Calculated properties

We ran PBE on PdPtGeSi [Pm] (-4.5% biaxial strain in the (100) plane, other dimensions held) and found that its ⟨dNN⟩ is 2.433 Å, its minimum distance from Si to its nearest neighbors is 2.411 Å and its maximum first-shell bond length around silicon is 2.865 Å.
We ran SevenNet-0+D3(BJ) (machine-learned potential) on orthorhombic ordered Sn₀.₅Si₀.₅O₂ [Cmmm] (-0.75% biaxial strain in the (001) plane) and found that its total energy per atom referenced to zero strain is 1.435 meV atom⁻¹ and its mean in-plane stress σ∥ (positive = tensile) is -3.071 GPa.
We ran r²SCAN on orthorhombic Bi₂ZnSr₂ [Ibam] (+1.2% uniaxial strain along [001]) and found that its a is 7.020 Å, its b-axis length is 13.83 Å, its c-axis length is 7.002 Å, its ρ is 6.434 g/cm³, its ⟨dNN⟩ is 3.012 Å and its minimum distance from Bi to its nearest neighbors is 2.834 Å.
We ran rSCAN on monoclinic silver carbonate (+3.6% shear strain between [100] and [010]) and found that its calculated band-gap energy is 0.73 eV. Experiment gives unstrained Ag2CO3 (monoclinic, P21/m) a band gap of 2.5 eV.
When monoclinic AlMn₂As [P2₁] is calculated with PET-OMat-S (machine-learned potential), the E_f is -0.22 eV per atom.
We ran PBEsol on a two-dimensional (2D) nanosheet of ordered Ge₀.₅Sn₀.₅SSe (+2.4% uniaxial strain along a shortest lattice vector) and found that its conduction band minimum below the vacuum level is 5.67 eV.
When MgZnCl4 [P-4m2] (+1% uniaxial strain along [110]) is calculated with LDA, the total energy per atom referenced to zero strain is 0.079 meV atom⁻¹ and the σ (uniaxial, tension positive) is 0.115 GPa.
When monoclinic ordered Hf₀.₂₅Ti₀.₇₅O₂ [C2/m] (+1.5% shear strain between [100] and [010]) is calculated with optB88-vdW, the calculated minimum direct band gap is 1.875 eV.
We ran PBE on cubic magnesium oxide [Pm-3n] and found that its calculated minimum direct band gap is 2.959 eV. Experimentally, MgO (Fm-3m) has a band gap of 7.8 eV.
We ran PBEsol on orthorhombic VNbTi₂O₈ [Cmm2] (at 12 GPa) and found that its total magnetic moment per atom is 0.16 μB per atom.
We ran PET-MAD-S 1.6 (machine-learned potential) on CdAg [Pm-3m] (on the lattice of MgAg) and found that its isotropic shear modulus μ (Hill approximation) is 18.97 GPa, its Young's modulus (Voigt–Reuss–Hill average) is 53.30 GPa, its C11 is 96.23 GPa, its C12 is 92.34 GPa, its C44 is 54.25 GPa and its isotropic Poisson ratio (VRH) is 0.405.
When hexagonal Ni₂Co₅SiGe₃ [P-6m2] (at 12 GPa) is calculated with PBE, the total magnetic moment per atom is 0.17 μB per atom.